Formula  Symmetry  Case  Functional  Calculated electronic band gap [eV]  experiment
rhombohedral ordered Ga0.5In0.5P0.5Sb0.5  R3m  -  GGA-PBEsol  0.00  -
MoW5  Cmmm  (010) surface, 6.7 Å film  DFT-LDA  0.00  -
β-copper(I) tetraiodomercurate(II)  -  (101) face, 11.1 Å slab  HSE  2.05  Cu2HgI4 (I-42m): band gap = 1.96 eV (film, optical measurement)
rhombohedral CaF2HfO2  R3m  (11-20) face, 3.7 Å slab  HSE06@PBE  5.77  -
trigonal HgMgTe3Zn  P3m1  (11-20) face, 6.7 Å slab  HSE  2.29  -
cubic Ag2O  Pn-3m  (111) surface, 5.4 Å film  GGA-PBEsol  0.74  bulk Ag2O (Pn-3m): band gap = 1.2 eV
fluorite-type PtSn2  -  (111) face, 15.1 Å slab  GGA-PBE  0.00  -
monoclinic ordered MgSe0.25Te0.75  Cm  (010) face, 11.3 Å slab  DFT-LDA  2.44  -
RuCoSi4  C2/m  (110) surface, 3.6 Å film  GGA-PBE  0.00  -
hexagonal tungsten trioxide  P6/mmm  (11-20) face, 12.3 Å slab  GGA-PBE  0.21  WO3 (hexagonal, P6/mmm): band gap = 2.74 eV (nanostructure, UV-vis diffuse reflectance)
M'-YTaO4  P2/c  (010) surface, 16.3 Å film  HSE06@PBE  6.05  YTaO4 (P2/c): optical gap = 5.1 eV (at an unstated temperature, from absorption and luminescence, on a powder)
BeCo  Pm-3m  (110) surface, 10.9 Å film  rSCAN  0.00  -